When hexagonal Zn3Ti in P6_3/mmc is calculated with DFT (PBEsol), the electron-phonon resistivity at 300 K is 32 μΩ cm. When tetragonal CdSb2 in I4_122 ((110) biaxial strain, ε = -1.5%) is calculated with MACE-MPA-0 (machine-learned potential), the average volume per atom is 33 Å³ per atom. We ran DFT (PBEsol) on tetragonal Al2AuAgS4 in I-4 and found that its average volume per atom is 21 Å³ per atom. When greenockite (CdS) (under uniaxial strain of +2% in the [0001] direction) is calculated with r2SCAN meta-GGA, the average lateral strain is -0.648 %. We ran r2SCAN meta-GGA on cinnabar-type HgTe (+2% biaxial strain in (11-20), no Poisson relaxation) (remark: without LO-TO splitting) and found that its top zone-centre optical mode is 179 1/cm. As measured, HgTe (zinc blende, F-43m) has a highest zone-centre phonon of 116 cm⁻¹ (film, 1.5 K, resonant Raman scattering). When Li2Ba2ZrSeS4 in C2/m is calculated with PET-OMat-S (machine-learned potential), the bulk modulus K is 40 GPa. We ran DFT (PBEsol) on cubic ZnCoRuTa in F-43m and found that its formation energy from the elements is -0.3 eV per atom. When hexagonal Ga3Zn2Sr in P6/mmm is calculated with PET-OMat-S (machine-learned potential), the lowest Γ-point phonon frequency excluding acoustic modes (imaginary reported as negative) is 45.09 1/cm. We ran DFT (PBEsol) on tetragonal In3CuLa in I4mm and found that its lowest Γ-point phonon frequency excluding acoustic modes (imaginary reported as negative) is 48.80 1/cm, its 300 K lattice-scattering resistivity in the basal plane is 17.95 μΩ cm, its phonon-limited electrical resistivity ρc at 300 K is 35.16 μΩ cm, its electron-phonon mass enhancement parameter λ is 0.348 and its electron mean free path at 300 K is 10.24 nm. When K2Ag2ThS4 in C2/m (+1.6% uniaxial strain along [100], other dimensions held) is calculated with r2SCAN meta-GGA (remark: without LO-TO splitting), the top zone-centre optical mode is 280 1/cm. When monoclinic Nb2PdS4Se2 in C2/m (under uniaxial strain of -0.5% in the [010] direction) is calculated with rVV10, the lowest Γ-point phonon frequency excluding acoustic modes (imaginary reported as negative) is 73.25 1/cm. When rhombohedral Mo3Ta3Sb2 in R32 is calculated with PET-OMat-S (machine-learned potential), the elastic stiffness constant C44 is 100.4 GPa, the Poisson's ratio (Voigt–Reuss–Hill average) is 0.288, the longitudinal sound speed in the polycrystalline material is 5.024 km s⁻¹, the S-wave velocity of the polycrystalline material is 2.743 km s⁻¹ and the Debye temperature from elastic wave velocities is 349.9 K. We ran B1WC on rhombohedral Sn3NO4F3 in R3 and found that its theoretical bandgap energy is 2.7 eV. When orthorhombic Ir4LuLaB4N2 in Cmmm is calculated with DFT-LDA, the density of states N(E) averaged over approximately EF ± 0.4 eV is 0.191 states/eV per atom. We ran optB88-vdW on orthorhombic BFCl2 in Cmcm and found that its average volume per atom is 20 Å³ per atom. We ran DFT (PBEsol) on half-Heusler TiCoAs in F-43m (at 4 GPa) and found that its theoretical bandgap energy is 1.4 eV. When tetragonal In2SeBr6 in I4/m is calculated with PET-OMat-S (machine-learned potential), the formation energy from the elements is -0.5 eV per atom. When Ba2Mg2As2O in I4/mmm is calculated with DFT (PBEsol), the formation energy from the elements is -1.5 eV per atom. We ran HSE06 hybrid DFT on SrInAlGe2 in P3m1 and found that its bulk modulus K is 52 GPa. We ran r2SCAN meta-GGA on Li4OBr2 in I4/mmm (+2.25% uniaxial strain along [110]) and found that its theoretical bandgap energy is 5.3 eV. We ran r2SCAN meta-GGA on tetragonal AlAuTe2 in I-42d (remark: without LO-TO splitting) and found that its top zone-centre optical mode is 310 1/cm. We ran r2SCAN meta-GGA on tiemannite (HgSe) ((111) biaxial strain, ε = -2%) and found that its lattice parameter a is 6.150 Å, its mass density is 7.990 g/cc, its mean nearest-neighbour distance is 2.659 Å, its min. Hg–1NN distance is 2.659 Å, its longest Hg bond length in the first coordination shell is 2.666 Å and its lattice strain Δd/d0 of the (111) planes is 1.887 %. In the lab, unstrained HgSe (tiemannite, F-43m) shows a density of 8.24 g/cm³ (calculated from X-ray cell). In the lab, unstrained HgSe (zincblende, F-43m) shows a = 6.085 Å (300 K). We ran DD-r2SCANH on Ca2BiSbO6 in R-3 and found that its theoretical bandgap energy is 4.6 eV. We ran DFT (PBEsol) on Al2In2AsSb3 in C2 and found that its average volume per atom is 30 Å³ per atom.